First-principles data

1. ordered Ge0.25Si0.75O2 (space group P3), P = 1.5 GPa: HSE06@PBE computed electronic band gap 6.79 eV
2. YSc2N3 (space group Immm): hybrid DFT (HSE06) computed electronic band gap 0.91 eV
3. SiGe (space group P3m1), +1% uniaxial strain along [1-100]: DFT (LDA) computed electronic band gap 0.18 eV; vs experiment: Si0.5Ge0.5 (alloy, amorphous): optical gap 1.45 eV (film, hydrogenated a-Si,Ge:H, about 50 at.% Ge, glow discharge, Tauc plot)
4. CaPd2Ge2 (space group I4/mmm), +3% biaxial strain parallel to (001): DFT-PBE computed electronic band gap 0.00 eV; vs experiment: unstrained CaPd2Ge2 (I4/mmm): band gap 0 eV (a metal, no gap)
5. InGa5N6 (space group R3), +1.6% biaxial strain parallel to (11-20): GLLB-SC computed electronic band gap 1.92 eV
6. ordered HfGe0.5Si0.5O4 (space group I-4): r2SCAN+rVV10 computed electronic band gap 5.15 eV
7. ordered InP0.25As0.75 (space group Cm): hybrid DFT (HSE06) computed electronic band gap 0.63 eV
8. Ta2NbCo9 (space group P-3m1), uniaxial strain ∥ [11-20]: +3%: TPSS computed electronic band gap 0.00 eV
9. 2H-copper indium oxide: PW91 computed electronic band gap 0.23 eV
10. CdSnO2 (space group P4mm): hybrid DFT (HSE06) computed electronic band gap 1.29 eV
11. pyrophanite (manganese(II) titanate): hybrid DFT (HSE06) computed electronic band gap 3.30 eV
12. SnGe2SiO8 (space group C2/m), -3% biaxial strain in the (001) plane: PBE0@PBE computed electronic band gap 5.50 eV